Task: estimate the r2SCAN result for Zr<sub>2</sub>S (P6<sub>3</sub>/mmc).
Answer: volume 20.4 Å³/atom

Task: estimate the r2SCAN result for Ir<sub>2</sub>In<sub>3</sub> (P-3m1).
Answer: volume 19.4 Å³/atom

Q: What does HSE06 give for Mg<sub>3</sub>Zr<sub>2</sub> (R-3m) (+2% biaxial strain in the (0001) plane)?
A: The volume is 24.3 Å³/atom.

Task: estimate the HSE12+SOC result for Mg2PdGa3 (Pmm2).
Answer: volume 17.5 Å³/atom

Q: What does PET-OMat-S (machine-learned potential) give for PdF2-type magnesium fluoride?
A: The volume is 10.5 Å³/atom.
Measurements on MgF2 (P42/mnm) find a volume of 10.87 Å³/atom (diffraction).

Task: estimate the HSE06 result for KBaHf<sub>2</sub>O<sub>6</sub> (Fm-3m).
Answer: volume 14.5 Å³/atom

Q: What does PET-MAD-S 1.6 (machine-learned potential) give for BN (F-43m) (+1% uniaxial strain along [001])?
A: The volume is 5.9 Å³/atom.
When unstrained BN (F-43m) is measured, the volume is 5.91 Å³/atom (diffraction).

Q: What does rVV10 give for Re<sub>2</sub>MoS<sub>5</sub>Te (P3m1)?
A: The volume is 19.5 Å³/atom.

Q: What does PBEsol give for Co<sub>2</sub>NiMgC (P4/mmm)?
A: The volume is 10.4 Å³/atom.

Q: What does r2SCAN+rVV10 give for Cd<sub>4</sub>ZnSeTe<sub>4</sub> (R3m)?
A: The volume is 32.0 Å³/atom.

Q: What does OFR2 give for NbPdS<sub>2</sub> (P-6m2)?
A: The volume is 17.5 Å³/atom.

Q: What does SevenNet-l3i5 (machine-learned potential) give for CoNiGeSi3 (R3m) (-0.8% uniaxial strain along [0001])?
A: The volume is 13.5 Å³/atom.

Task: estimate the LDA result for Zn<sub>4</sub>SeS<sub>2</sub>Te (Cm).
Answer: volume 21.5 Å³/atom

Task: estimate the LDA result for Ta<sub>2</sub>CuAl<sub>5</sub> (P4/mmm).
Answer: volume 15.0 Å³/atom

Q: What does GFN1-xTB (tight binding) give for InGa3N4 (P-43m) (+1% uniaxial strain along [110])?
A: The volume is 13.9 Å³/atom.

Q: What does PBEsol give for MgYNi<sub>2</sub>Ga<sub>2</sub> (P-3m1)?
A: The volume is 16.2 Å³/atom.